First-principles data

tetragonal Ba2Sb (I4/mmm, No. 139) was studied in r²SCAN+rVV10, where its shear modulus μ equals 17 GPa and its elastic modulus (E) equals 41 GPa.
Within DFT-r2SCAN, monoclinic MnFe2AlO4(OH)4 (P21, No. 4) is found to have an enthalpy of formation of -1.74 eV atom⁻¹.
Within DFT-r2SCAN, monoclinic UC2Te (C2/m, No. 12) is found to have an enthalpy of formation of -0.49 eV atom⁻¹.
Within DFT-r2SCAN, cubic Fe2CoSi (P-43m, No. 215) is found to have a crystal density of 7.58 g/cm3, an energy above the convex hull of competing phases of -2 meV atom⁻¹, an E_coh of 5.01 eV atom⁻¹ and a density of states at the Fermi level of 0.40 per eV per atom.
Within G₀W₀@r²SCAN, rhombohedral MnSi(BO3)2 (R-3, No. 148) (start: r²SCAN) is found to have a r2SCAN+G0W0 band gap of 7.52 eV, a minimum spin-conserving direct band gap (r2SCAN+G0W0) of 7.52 eV, a splitting between majority- and minority-spin conduction band minima in r²SCAN-based G0W0 of 0.00 eV and a VBM spin splitting from G0W0 with an r2SCAN starting point of 0.00 eV.
orthorhombic-I ZrO2 was studied in r²SCAN+rVV10, where its cell volume per atom equals 11.2 Å^3/atom. As measured, ZrO2 (P21/c) has a volume of 11.74 Å³/atom (diffraction).
Within DFT-HSE06, monoclinic PdSBr (C2/m, No. 12) is found to have a theoretical energy gap of 1.41 eV.
Within DFT-HSE06, tetragonal K7Ba4Bi5 (I-4, No. 82) is found to have a theoretical direct band gap of 1.24 eV.
orthorhombic TlCoCl3 (Pnma, No. 62) was studied in r²SCAN+U, where its magnetization M equals 0.00 μB per atom.
orthorhombic Hf3Fe2H8 (Cmmm, No. 65) was studied in DFT-r2SCAN, where its magnetization M equals 0.00 μB per atom.
orthorhombic BaIr2B2 (Fddd, No. 70) was studied in DFT-PBE, where its magnetization M equals 0.00 μB per atom.
Within r²SCAN+rVV10, Na5AuSb2 (Pmma) is found to have a cell volume per atom of 26.5 Å^3/atom.
tetragonal Pt5In4Al6 (I4/mmm, No. 139) was studied in DFT-r2SCAN, where its cell volume per atom equals 19.0 Å^3/atom.
Within DFT-r2SCAN, monoclinic FeAlO2(OH)2 (Pm, No. 6) is found to have a crystal density of 3.99 g/cm3, an energy above the convex hull of competing phases of 47 meV atom⁻¹ and an E_coh of 4.96 eV atom⁻¹.
Rb2PbZnF6 (Fm-3m) was studied in DFT-HSE06, where its theoretical direct band gap equals 6.27 eV, its crystal density equals 5.20 g/cm3 and its energy above the convex hull of competing phases equals 19 meV atom⁻¹.
Within DFT-r2SCAN, TiFeBeSi (F-43m) is found to have a crystal density of 5.31 g/cm3 and an E_coh of 4.82 eV atom⁻¹.
orthorhombic LiBC2O6 (Pnn2, No. 34) was studied in PBE0, where its theoretical direct band gap equals 8.46 eV and its crystal density equals 2.32 g/cm3.
Within RPBE against the same mixture, orthorhombic ZnSiO3 (Cmme, No. 67) (compare: mixture) is found to have a RPBE energy relative to the mixture of competing phases of 19 meV atom⁻¹.
MnFeSe2 (I-42d) was studied in DFT-r2SCAN, where its magnetization M equals 0.25 μB per atom.
Within r²SCAN+rVV10, TlAsTe2 (R-3m) is found to have a magnetization M of 0.00 μB per atom.
V2CrB6 (P6/mmm) was studied in DFT-r2SCAN, where its largest atomic magnetic moment equals 1.80 μ_B, its magnetization equals 0.25 T, its modulus of the electron spin polarization P(EF) equals 11 % and its lowest energy among non-FM spin configurations, referenced to FM equals 3 meV per magnetic atom.
orthorhombic W3ReB2 (Fmm2, No. 42) was studied in DFT-r2SCAN, where its crystal density equals 17.43 g/cm3, its energy above the convex hull of competing phases equals 18 meV atom⁻¹, its E_coh equals 7.57 eV atom⁻¹ and its density of states at the Fermi level equals 0.53 per eV per atom.
tetragonal CsSrFe4As4 (P4/mmm, No. 123) was studied in DFT-r2SCAN, where its crystal density equals 5.59 g/cm3, its energy above the convex hull of competing phases equals 8 meV atom⁻¹, its E_coh equals 3.76 eV atom⁻¹ and its density of states at the Fermi level equals 0.57 per eV per atom.
trigonal Tl2MgO2 (P-3m1, No. 164) was studied in r²SCAN+rVV10, where its magnetization M equals 0.00 μB per atom.
Within DFT-r2SCAN, rhombohedral Li2W2P3Cl (R-3m, No. 166) is found to have a magnetization M of 0.00 μB per atom.
Within DFT-r2SCAN, orthorhombic EuH2 (Pnma, No. 62) is found to have a magnetization M of 2.33 μB per atom.
TlScS2 (P63/mmc) was studied in r²SCAN+rVV10, where its magnetization M equals 0.00 μB per atom.
Within DFT-r2SCAN, orthorhombic Li3CrN2 (Ibam, No. 72) is found to have a crystal density of 3.02 g/cm3, an energy above the convex hull of competing phases of 93 meV atom⁻¹, an E_coh of 3.60 eV atom⁻¹ and a density of states at the Fermi level of 0.15 per eV per atom.
Within DFT-HSE06, tetragonal MgSO4 (I41/amd, No. 141) is found to have a theoretical direct band gap of 7.95 eV and a crystal density of 3.23 g/cm3. In experiments on MgSO4 (orthorhombic), the density is 2.93 g/cm³ (observed density).
Within r²SCAN+U, triclinic Li3Ni4O8 (P-1, No. 2) (remark: the magnetic order is undecided) is found to have a largest atomic magnetic moment of 0.98 μ_B, a magnetization of 0.09 T and a lowest energy among non-FM spin configurations, referenced to FM of -3 meV per magnetic atom.
Within DFT-PBE, NbMnGe (P-62m) is found to have a magnetization M of 0.00 μB per atom.
Cr2MnN (C2221) was studied in DFT-r2SCAN, where its enthalpy of formation equals -0.29 eV atom⁻¹.